Computed values

At the LAK level, ordered AlTa₀.₅Nb₀.₅O₄ (I4̄, #82) (remark: doubtful) shows a hole effective mass (harmonic mean over directions) of 1.071 m_0.

According to PET-OMat-S (machine-learned potential), Hf4ZrC2N3 (Imm2) (-3% biaxial strain in the (001) plane) has a V/N of 12 Å3/atom.

According to GW (G0W0@PBE), LaLuO3 (P3m1) (remark: doubtful) has a calculated E_gap of 4.7 eV. When LaLuO3 (Pnma) is measured, the optical gap is 5.6 eV (at an unstated temperature, on a single crystal).

According to TPSS, ordered Sn₀.₁₂₅Si₀.₈₇₅C (R3m, #160) (remark: doubtful: the gap is so narrow that the bands may be inverted) has an average electron effective mass of 0.43 m_0.

At the DFT-PBE level, MgZnSe2 (R3m) shows an E_f of -1.0 eV per atom.

At the PBE+D3(BJ) level, ordered Hf₀.₇₅Zr₀.₂₅Se₀.₇₅S₀.₂₅Te (Cm, #8) shows a minimum first-shell coordination distance d_min of S of 2.515 Å and a longest S–neighbour distance in the first coordination sphere of 2.552 Å.

At the PET-OMat-S+D3(BJ) (machine-learned potential) level, Sc₃GaAl₂N₆ (Amm2, #38) (remark: without LO-TO splitting) shows a top zone-centre optical mode of 809 cm^-1.

According to GW (G0W0@PBE), CsAu₃Se₂ (P3̄m1, #164) ((101̄0) in-plane biaxial strain of -2.25%) (remark: doubtful: the k-points may have missed a band edge, or a crossing of bands) has a calculated E_gap of 1.9 eV.

At the rev-vdW-DF2 level, HfPtSSe₃ (Pm, #6) shows a crystal density of 8.003 g/cm3, a mean nearest-neighbor separation of 2.515 Å, a lattice parameter along the a axis of 6.067 Å, a length of lattice vector b of 3.699 Å, a length of lattice vector c of 11.90 Å and a lattice angle β of the conventional cell of 93.34 degrees.

According to optB88-vdW, HfO₂ (P4₂/nmc, #137) ((001) in-plane biaxial strain of +1%) has a strain energy of 3.809 meV per atom and an average in-plane stress (tensile positive) of 5.633 GPa.

At the DFT-PBEsol level, CaZn₃O₄ (Pmm2, #25) (remark: doubtful: it relaxed to a cell whose proportions differ from the given one's by over 8%) shows an E_f of -1.8 eV per atom.

According to DFT-PBE, Au3Cd (Pm-3m) has a lowest Γ-point phonon frequency excluding acoustic modes (imaginary reported as negative) of 64.62 cm^-1.

At the DFT-r2SCAN level, MgGeP₂ (R3̄m, #166) shows a crystal density of 3.732 g/cm3, a mean nearest-neighbor separation of 2.565 Å, a lattice parameter along the a axis of 3.592 Å, a length of lattice vector c of 18.98 Å and an average P-site bond length (6 nearest neighbors) of 2.611 Å. When MgGeP2 (sphalerite, F-43m) is measured, the density is 2.92 g/cm³ (298 K, X-ray).

At the TPSS level, rock-salt KBr (Fm-3m) shows a bulk elastic modulus of 12 GPa. Experiment gives it a bulk modulus of 14.64 GPa (rocksalt, 298 K, isothermal, from compiled elastic constants).

At the HSE06@PBE level, Bi3SbSeTe5 (Cm) (-1% biaxial strain in the (100) plane) shows a calculated E_gap of 0.5 eV.

At the MACE-MPA-0 (machine-learned potential) level, ordered Mg₀.₄Zn₀.₆O (Imm2, #44) ((001) in-plane biaxial strain of -1%) shows a V/N of 12 Å3/atom.